First-principles data

Calculations on MgIn2SnO6 in P-3m1 with rVV10 yield an elastic constant C44 of 27.25 GPa and a Poisson's ratio (Hill average) of 0.375.

Calculations on Zn₃CdS₄ in R3m (pressurized to 1.5 GPa) with HSE06 hybrid DFT yield a theoretical band gap of 2.75 eV. In experiments on Cd0.25Zn0.75S (alloy, P63mc), the band gap is 3.2 eV (film, optical absorption).

Calculations on VTiTaSi₆ in Fmm2 with GGA-PBEsol yield a formation energy of -0.48 eV per atom.

Calculations on GaV₂C in R3m with MACE-MPA-0 (machine-learned potential) yield an elastic constant C44 of 87.79 GPa, a Poisson's ratio (Hill average) of 0.281, a longitudinal speed of sound in a polycrystal of 6.577 km/s, a transverse speed of sound in a polycrystal of 3.627 km/s and an elastic Debye temperature of 525.6 K.

Calculations on MgCd₃Se₃Te in P3m1 with M05 yield a theoretical band gap of 2.64 eV.

Calculations on ScZrSi2Bi2 in P4mm with PET-MAD-S 1.6 (machine-learned potential) yield a formation energy of -0.42 eV per atom.

Calculations on AgFeS2 in I-4 with MACE-MPA-0 (machine-learned potential) (remark: without LO-TO splitting) yield a highest zone-center phonon frequency of 371 cm⁻¹.

Calculations on ZnInAlSeTe3 in P1 with vdW-DF2 yield a formation energy of -0.56 eV per atom.

Calculations on AuCaSi in P4/nmm with GGA-PBEsol yield a formation energy of -0.52 eV per atom.

Calculations on NiRu3 in C2/m with GGA-PBEsol yield a density of states within about 0.2 eV of the Fermi level of 1.167 states/eV per atom, a mean Fermi velocity of 3.924 10⁵ m/s, a shear modulus (Hill average) of 172.5 GPa, a Young's modulus (Hill average) of 436.8 GPa, a Poisson's ratio (Hill average) of 0.266 and a longitudinal speed of sound in a polycrystal of 6.774 km/s.

With r²SCAN+rVV10, we obtain for γ-titanium aluminide in P4/mmm a density of states within about 0.2 eV of the Fermi level of 0.793 states/eV per atom and a mean Fermi velocity of 4.094 10⁵ m/s.

Calculations on Nb₄GeSiN₂ in P6̄m2 with LDA (VWN) yield a density of states within about 0.2 eV of the Fermi level of 0.479 states/eV per atom.

With HSE06 hybrid DFT, we obtain for Nb5In3 in Cmmm a theoretical band gap of 0.00 eV.

Calculations on SrAg2Y in Fm-3m with HSE06 hybrid DFT yield a bulk modulus of 44 GPa.

With SevenNet-0 (machine-learned potential), we obtain for Rb₃CO₃F in P6₃/m an elastic constant C44 of 0.69 GPa, a highest zone-centre vibration of the computed cell of 1359 cm⁻¹ and a Poisson's ratio (Hill average) of 0.388.

Calculations on Pt₂BaAs in I4̄2d (-2% uniaxial deformation along [110]) with DFT-LDA yield an energy relative to the unstrained cell of 1.325 meV/atom and a uniaxial stress, positive in tension of -0.808 GPa.

With r2SCAN meta-GGA, we obtain for CdSbP in C2 a mean electron effective mass of 0.23 electron masses.

With GGA-PBEsol, we obtain for TlMgZnBO3Br2 in R3 an elastic constant C13 of 22.96 GPa, an elastic constant C33 of 31.69 GPa, an elastic constant C44 of 5.75 GPa, a Poisson's ratio (Hill average) of 0.346, a longitudinal speed of sound in a polycrystal of 3.545 km/s and a transverse speed of sound in a polycrystal of 1.720 km/s.

Calculations on Y₂InSc₂N₅ in C2/m with HISS yield a theoretical band gap of 2.31 eV.

With vdW-DF3-opt2, we obtain for YLaK₂O₄ in P2/m a volume of 17.1 Å³ per atom.

With GGA-PBEsol, we obtain for Ga₂HgSeTe₃ in P1 (remark: doubtful) a mean electron effective mass of 0.09 electron masses.

With AM05, we obtain for Al₅In in Pmmm (cell parameters taken from AgAl₅) a density of states within about 0.2 eV of the Fermi level of 0.377 states/eV per atom.

With r2SCAN meta-GGA, we obtain for MgSrC₄ in Cmmm a formation energy of 0.08 eV per atom.

Calculations on TiBaAs₂O₈ in C2/m with HSE06 hybrid DFT yield a theoretical band gap of 4.39 eV.